Simulation summary

When Ag3NiF6 [P21/c] is calculated with r2SCAN+U, the net magnetic moment μ is 0.10 Bohr magnetons per atom.

When monoclinic NOP [Cc] is calculated with r2SCAN+rVV10, the formation energy is -1.32 eV atom⁻¹. As measured, NOP (alloy, I-42d) has a formation enthalpy of -371.7 kJ/mol (298 K, high-temperature solution calorimetry in sodium molybdate melt).